First-principles data

fluorite-type PtSn2, biaxially strained by -2.4% in the (110) plane; r²SCAN; density 10.74 g/cm³; mean nearest-neighbour distance 2.760 Å; shortest center-to-vertex distance in the Pt coordination polyhedron 2.760 Å; distance from Pt to its farthest first-shell neighbor 2.824 Å; strain perpendicular to the (110) plane 2.996 %
LaZnAsO (R-3m); HSE06; density 6.273 g/cm³; mean nearest-neighbour distance 2.433 Å; lattice constant a 4.107 Å; c-axis length 32.09 Å; average distance from the La site to its 4 nearest neighbors 2.432 Å
CrCo5 (P-62m); PBEsol (remark: doubtful); density 9.374 g/cm³; mean nearest-neighbour distance 2.414 Å; lattice constant a 4.258 Å; c-axis length 3.911 Å; average distance from the Co site to its 12 nearest neighbors 2.436 Å
MgZnSi (F-43m); r²SCAN; density 3.701 g/cm³; mean nearest-neighbour distance 2.579 Å; lattice constant a 5.957 Å; average distance from the Si site to its 4 nearest neighbors 2.579 Å
Ba2YLuO5 (P1); HSE06; density 6.287 g/cm³; mean nearest-neighbour distance 2.259 Å; lattice constant a 6.180 Å; unit cell dimension b 6.364 Å; c-axis length 9.419 Å; average distance from Lu to its 4 nearest neighbors 2.155 Å
Y2Rh2Cu (Immm); PBEsol; density 7.910 g/cm³; mean nearest-neighbour distance 2.651 Å; lattice constant a 4.112 Å; unit cell dimension b 5.696 Å; c-axis length 8.015 Å; average distance from the Rh site to its 10 nearest neighbors 2.822 Å
Rb2KTlCl4 (P2/m); r²SCAN; density 3.378 g/cm³; mean nearest-neighbour distance 3.215 Å; lattice constant a 7.932 Å; unit cell dimension b 4.589 Å; c-axis length 7.965 Å; β angle of the conventional unit cell 109.4 deg
Ta2Si (P4/nmm); r²SCAN; density 13.13 g/cm³; mean nearest-neighbour distance 2.607 Å; lattice constant a 3.727 Å; c-axis length 7.102 Å; average Ta-site bond length (first coordination sphere) 2.672 Å [observed: Ta2Si (I4/mcm): density 13.54 g/cm³ (X-ray)]
RuCu5 (Cmmm); r²SCAN; density 9.730 g/cm³; mean nearest-neighbour distance 2.525 Å; lattice constant a 3.681 Å; unit cell dimension b 10.63 Å; c-axis length 3.652 Å; average distance from the Cu site to its 12 nearest neighbors 2.562 Å
Zr2NiSi2 (Immm); r²SCAN; density 6.196 g/cm³; mean nearest-neighbour distance 2.497 Å; lattice constant a 3.680 Å; unit cell dimension b 5.221 Å; c-axis length 8.294 Å; average distance from the Ni site to its 4 nearest neighbors 2.302 Å
Ag2Se (Pnma); r²SCAN; density 7.997 g/cm³; mean nearest-neighbour distance 2.712 Å; lattice constant a 7.163 Å; unit cell dimension b 4.893 Å; c-axis length 6.984 Å; shortest Ag–X distance (X any atom) 2.658 Å [observed: Ag2Se (P212121): density 8 g/cm³]
CaIrSi3 (I4mm); PBEsol; density 6.150 g/cm³; mean nearest-neighbour distance 2.494 Å; lattice constant a 4.168 Å; c-axis length 9.841 Å; average distance from the Ca site to its 17 nearest neighbors 3.219 Å [observed: a = 4.196 Å (298 K, powder X-ray diffraction)]
Ge3Se2Te (C2/c); r²SCAN; density 5.840 g/cm³; mean nearest-neighbour distance 2.771 Å; lattice constant a 6.999 Å; unit cell dimension b 12.32 Å; c-axis length 7.048 Å; β angle of the conventional unit cell 109.6 deg
MnTl12 (Im-3); PBEsol; density 11.66 g/cm³; mean nearest-neighbour distance 3.205 Å; lattice constant a 8.938 Å; average distance from the Tl site to its 11 nearest neighbors 3.341 Å
L12 TaCo3 (Pm-3m), biaxially strained by +0.75% in the (001) plane; r²SCAN; density 12.63 g/cm³; mean nearest-neighbour distance 2.547 Å; shortest center-to-vertex distance in the Co coordination polyhedron 2.547 Å; distance from Co to its farthest first-shell neighbor 2.565 Å; strain perpendicular to the (001) plane -0.686 % [observed: unstrained TaCo3 (α, Cu3Au type, Pm-3m): density 12.25 g/cm³ (X-ray density, metastable phase, X-ray diffraction)]
HfW3B4 (Pmm2); r²SCAN; density 14.79 g/cm³; mean nearest-neighbour distance 2.107 Å; lattice constant a 3.119 Å; unit cell dimension b 3.224 Å; c-axis length 8.632 Å; average distance from the Hf site to its 7 nearest neighbors 2.443 Å